Simulation summary

Crystal  Space group  Case  Theory  Remark  Theoretical bandgap energy [eV]  expt.
Ge2BiSb3Te8  Pm, #6  -  HSE06@PBE  doubtful: the k-points may have missed a band edge, or a crossing of bands  0.44  -
BaCaZr2O6  P4/mmm, #123  -  optB88-vdW  -  3.28  -
monoclinic Cr3Se4  -  -  LAK  -  0.00  -
NaLaTi2O6  Fm-3m, #225  pressurized to 6 GPa  DFT-LDA  -  1.79  -
Ba2SrTi3O9  Cmmm  -  r²SCAN  -  2.14  -
InSbO4  P-4m2  -  GGA-PBE  -  0.00  -
BiSbO4  Cmmm, #65  under uniaxial strain of +0.8% in the [001] direction  GW (G0W0@PBE)  -  1.63  -
normal spinel Mg2SnO4  -  -  PBE0  -  4.24  -
In7PAs5Sb  R3m, #160  -  GGA-PBEsol  -  0.00  -
LuYAl2O6  P4/mmm, #123  -  HSE06@PBE  -  4.79  -
MgLaLuO4  I4mm, #107  -  HSE06@PBE  -  4.69  -
CdPtH6  R-3, #148  -  PW91  -  0.96  -
SrTiO3  P4mm, #99  same cell size and shape as BaTiO3  GW (G0W0@LDA)  -  3.59  unstrained SrTiO3 (cubic perovskite): band gap 3.3 eV (stated as direct at zone centre)
Pb3Si3C4Ge2  P3m1, #156  -3% uniaxial deformation along [1-100], cell otherwise fixed  DFT-LDA  -  0.00  -
TiO2  P3_221, #154  under uniaxial strain of +0.8% in the [1-100] direction  RPBE  -  3.47  unstrained TiO2 (phase not stated): band gap 3.2 eV
ordered Nb1.5Ta1.5Al  Pmm2, #25  same cell size and shape as Nb3Mo3Al2  r²SCAN  -  0.00  -
HfTiTaN3  P3m1, #156  -  WC  -  0.00  -
B2 KBr  -  -  HSE  -  5.07  KBr (phase not stated): band gap 7.4 eV (single crystal, direct)
CdGe2Br6  P-3m1, #164  -  rSCAN  -  2.50  -
thiogallate-type CdAl2S4  -  under biaxial strain of +1.2% in the (110) plane  PBE0@PBE  -  4.52  unstrained CdAl2S4 (I-4): band gap 3.94 eV (single crystal, 85 K, transmittance and reflectance)
Ti2Ni2InP  R3m, #160  -  GW (G0W0@PBE)  -  0.42  -
w-BN  P6_3mc, #186  under biaxial strain of +2% in the (10-10) plane  GGA-PBEsol  -  4.90  unstrained BN (hexagonal, P63/mmc): band gap 6.0 eV (direct)
Pb4Zr2Sb2O13  Imm2, #44  pressurized to 3 GPa  r²SCAN  -  1.92  -
Ga2AlAs2Sb  Imm2  -  GW (G0W0@PBE)  -  1.20  -
ordered Al0.5Ga0.5N  P3m1, #156  -  GGA-PBEsol  -  2.67  -
LaNbO4  I41/a  +1.5% biaxial strain in the (001) plane  r²SCAN  -  4.62  LaNbO4 (C2/c): optical gap 4.35 eV (from a fit that allows for excitons, at an unstated temperature, by diffuse reflectance, on a powder)
Bi4P  I4/mmm  -  r²SCAN  -  0.00  -
Zn4S3Se  P3m1  +1.5% biaxial strain in the (0001) plane  HSE06@PBE  -  2.72  -
GeSi2O6  C222, #21  under uniaxial strain of +1.5% in the [010] direction  LAK  -  4.86  -
ZrSiTe  P4/nmm  +1% biaxial strain in the (100) plane  DFT-LDA  -  0.00  -
rock-salt PbTe  Fm-3m  -1.5% biaxial strain in the (110) plane  PBE0@PBE  -  1.47  unstrained PbTe (Fm-3m): band gap 0.3 eV (approximate)
ThGeSe  I4/mmm, #139  -  AM05+SOC  -  0.00  -